First-principles data

At the r2SCAN+rVV10 level, cubic YAg in Pm-3m shows a unit-cell edge length a of 3.607 Å. Measurements on it find a = 3.61 Å (diffraction).
At the vdW-DF-cx level, orthorhombic Ba$_{3}$Gd$_{2}$P$_{4}$S$_{16}$ in Pbcn shows a unit-cell edge length a of 18.961 Å, a b-axis lattice constant of 10.202 Å and a c-axis lattice parameter of 12.577 Å. As measured, Ba3Gd2P4S16 (Pbcn) has a = 19.127, b = 10.28, c = 12.648 Å (293 K, diffraction, on the paper's own axes).